r2SCAN run on BaCu₆SeTe₆ [P2, No. 3] finished: lattice constant a = 6.943 Å, lattice constant b = 6.971 Å, lattice constant c = 7.046 Å, β of the conventional cell = 91.25 °
HSE06 run on La₃ZnIn₂ (110) surface [P4/mmm, No. 123], 5.3 Å thick film finished: work function = 2.9 eV
rVV10 run on W₃VS₇Se [Pm, No. 6], point defect Vac_S⁰ (site 2 of 7), 24-atom supercell, referenced to the pure elements finished: defect formation energy = 3.2 eV
LDA run on Hf₃Zr₂CN₄ [C2/m, No. 12] finished: density of states within about 0.4 eV of the Fermi level = 0.289 states/eV per atom
r2SCAN run on CrFeAs [P-62m, No. 189], point defect Nb_Cr, site fraction 1/9 (remark: not the ground state; doubtful) finished: density of states within about 0.4 eV of the Fermi level = 0.734 states/eV per atom, spin polarisation near the Fermi level = 15.55 %, net spin moment of the cell = 28.8 μB, largest spin moment on one atom = 2.925 μB
SG4 run on TiPd₂ [I4/mmm, No. 139], point defect W_Pd, site fraction 1/18 finished: density of states within about 0.4 eV of the Fermi level = 0.740 states/eV per atom
HSE06 run on Ga₃P₂As (010) surface [Cc, No. 9], 11.7 Å thick film finished: ionization energy = 5.6 eV
GAM run on BaPbTiSnO₆ [Pmmm, No. 47] (remark: doubtful) finished: hole mass (harmonic mean over directions) = 1.726 m_e
r2SCAN run on Au3Ag [I4/mmm] finished: density of states within about 0.2 eV of the Fermi level = 0.262 states/eV per atom, mean Fermi velocity = 12.86 10⁵ m/s
HSE06 run on Ni₃CuAl₂ [P4/mmm, No. 123] finished: density of states within about 0.4 eV of the Fermi level = 0.303 states/eV per atom, elastic constant C11 = 175.2 GPa, elastic constant C12 = 196.7 GPa, elastic constant C13 = 131.4 GPa, elastic constant C33 = 251.8 GPa, elastic constant C44 = 113.3 GPa
r2SCAN+SOC run on Ba₂CuGa₇ [Cmm2, No. 35], point defect Al_Ga (site 2 of 5), site fraction 1/21 (remark: doubtful) finished: density of states within about 0.4 eV of the Fermi level = 0.331 states/eV per atom
optB86b-vdW run on PdAu₂Al₆ [Immm, No. 71] finished: density of states within about 0.2 eV of the Fermi level = 0.323 states/eV per atom
r2SCAN+rVV10 run on InGa₆P₃As₄ [R3m, No. 160], point defect Fe_Ga (site 1 of 6), site fraction 1/18 (remark: doubtful: it includes the strain energy of another functional's geometry) finished: substitution energy = 1.7 eV
PBEsol run on β-BiTaO₄, point defect Zn_Bi (site 2 of 2), site fraction 1/4 (remark: doubtful: the moment doesn't fit the electron count, so bands are partly filled on this k-mesh) finished: net spin moment of the cell = 0.819 μB, largest spin moment on one atom = 0.134 μB
r2SCAN run on CrB-type HfPt, point defect Pt_Hf⁰, in the hafnium-rich limit, using a cell of 24 atoms finished: defect formation energy = 4.4 eV
HSE03 run on RhZn₂Al₆ (10-10) surface [P-62m, No. 189], 18.4 Å thick film finished: density of states within about 0.2 eV of the Fermi level = 0.304 states/eV per atom
WC run on Sr₃Cu₂Ge₃ [Cmcm, No. 63] (remark: doubtful: it includes the strain energy of another functional's geometry) finished: energy of formation = -0.5 eV/atom
HSE12s run on MgZr₂In₅ [Pbam, No. 55], point defect Pb_In (site 2 of 3), site fraction 1/20 finished: density of states within about 0.4 eV of the Fermi level = 0.388 states/eV per atom
MACE-MPA-0 (machine-learned potential) run on Nb₄W₃ [R-3m, No. 166] finished: shear modulus (Hill average) = 69.54 GPa, Young's modulus (Hill average) = 191.4 GPa, elastic constant C11 = 347.8 GPa, elastic constant C12 = 198.1 GPa, elastic constant C13 = 228.5 GPa, elastic constant C33 = 315.9 GPa
HSE06+D3(BJ) run on TiSe₂ [P6₃/mmc, No. 194], 2D form, number of layers: 3 finished: calculated band gap = 0.0 eV; vs measured: TiSe2 (normal phase, 3 trilayers, P-3m1): band gap 0.04 eV (few layers, film, 3 layers, 300 K, ARPES lineshape fitting)
PBEsol run on Pb₈S₅Se₃ [P-1, No. 2] finished: lattice constant a = 4.228 Å, lattice constant b = 9.463 Å, lattice constant c = 11.19 Å
MACE-MPA-0 (machine-learned potential) run on ZrIrCuAl [F-43m, No. 216] finished: volume = 16 Å³/atom
HSE06 run on TiIrAl₂, thin film exposing the (100) face, t ≈ 8 Å, outermost Al atoms replaced with Si finished: density of states within about 0.2 eV of the Fermi level = 0.506 states/eV per atom
PBEsol run on Mg₅Rh₄Pd (110) surface [P4/mmm, No. 123], 4.4 Å thick film finished: density of states within about 0.2 eV of the Fermi level = 1.299 states/eV per atom
r2SCAN+SOC run on Rh₂Pt [P-3m1, No. 164] finished: energy of formation = 0.0 eV/atom
PBEsol run on La₂HfRh₄Ge₃ [P-4m2, No. 115], point defect V_Rh⁰ (site 2 of 3), 30-atom host supercell finished: density of states within about 0.4 eV of the Fermi level = 0.626 states/eV per atom
MACE-MPA-0 (machine-learned potential) run on CoPt₂Cu₂ [R3m, No. 160] finished: bulk modulus = 191 GPa
LDA run on In₂AlBSb₄ [Pmm2, No. 25], point defect Be_B, site fraction 1/4 (remark: doubtful: it includes the strain energy of another functional's geometry) finished: substitution energy = -1.5 eV
PBEsol run on Ba₂PdCuP₂ [P-6m2, No. 187] finished: energy of formation = -0.9 eV/atom
r2SCAN run on Ag₂HgSiSe₄ (100) surface [I-42m, No. 121], 11.7 Å thick film finished: electron affinity = 4.9 eV
r2SCAN+rVV10 run on Zr2Pt9Sn [P4/mmm] finished: density of states within about 0.4 eV of the Fermi level = 0.236 states/eV per atom
vdW-DF3-opt2 run on ScHCl [R-3m, No. 166], point defect V_H⁰, 24-atom supercell, referenced to the pure elements (remark: doubtful: it includes the strain energy of another functional's geometry) finished: defect formation energy = 1.1 eV